HSE predicts that BaAgAs (space group P6₃/mmc) has a calculated direct band gap of 0.590 eV.

LDA gives Ba₂TiRuO₆ (space group Fm3̄m) (remark: doubtful: it includes the strain energy of another functional's geometry) a ΔH_f of -2.8 eV/atom.

In the lab, Zr3Au (Pm-3n) shows a volume of 20.64 Å³/atom (diffraction). MACE-MPA-0 (machine-learned potential) predicts that A15 Zr₃Au has an average volume per atom of 21 Å³ per atom.

Measurements on CrSi2 (P6422) find a volume of 12.02 Å³/atom (diffraction). r²SCAN predicts that CrSi₂ (chromium disilicide) (space group P6₄22) has an average volume per atom of 12 Å³ per atom.

LDA predicts that NbSSe (space group P6₃mc) has a near-Fermi-level density of states (DOS, window half-width ≈ 0.2 eV) of 0.894 states/eV per atom.

Measurements on SnSe (Pnma) find a longitudinal speed of sound of 2730 m/s, or 2.73 km/s (ultrasonic pulse echo) and a transverse speed of sound of 1250 m/s, or 1.25 km/s (ultrasonic pulse echo). Measurements on SnSe (orthorhombic distorted rock salt, Pnma) find a Debye temperature of 188 K (300 K). GGA-PBEsol gives NaCl-type tin selenide a longitudinal sound velocity v_l (polycrystalline) of 3.919 km s⁻¹, a S-wave velocity of the polycrystalline material of 2.197 km s⁻¹ and an elastic-constant Debye temperature T_D of 244.6 K.

PW91 predicts that Ge₃N₄ (germanium nitride) (space group I4̄3d) has an energy relative to the P63/m phase of 56.00 meV/atom.

GGA-PBE gives Cu2AlGaO4 (space group P-3m1) (remark: without LO-TO splitting) a highest Γ-point phonon frequency of 746 1/cm.

HSE06@PBE predicts that ordered CdS₀.₇₅Se₀.₂₅ (space group P4̄3m) (-2% uniaxial strain along [110]) has a calculated electronic band gap of 1.6 eV.

PBE+U gives Na₂Mn₂Ge₂O₇ (space group P3̄1m) a calculated gap between occupied and unoccupied bands at the sampled k-points (may overestimate the band gap, reported as 0 below 0.1 eV) of 1.42 eV.

MACE-MPA-0 (machine-learned potential) predicts that full-Heusler Ru₂TiSn has a longitudinal sound velocity v_l (polycrystalline) of 6.267 km s⁻¹, a S-wave velocity of the polycrystalline material of 3.444 km s⁻¹ and an elastic-constant Debye temperature T_D of 460.7 K.

GGA-PBEsol predicts that InAl₂N₂As (space group Imm2) has a near-Fermi-level density of states (DOS, window half-width ≈ 0.2 eV) of 0.203 states/eV per atom.

PET-OMat-S (machine-learned potential) gives NbIrAl₂ (space group I4̄m2) an elastic stiffness c44 of 58.68 GPa and a Hill-averaged Poisson ratio of 0.358.

PBEsol0 gives YScIn₂N₄ (space group Cm) (+2% biaxial strain in the (100) plane) a calculated direct band gap of 2.658 eV.

GGA-PBEsol gives a two-dimensional crystal of SnWS₃Se a calculated electronic band gap of 0.0 eV.

AM05 gives Sr₂BiTaO₆ (space group R3̄) (remark: doubtful: it includes the strain energy of another functional's geometry) a ΔH_f of -2.5 eV/atom.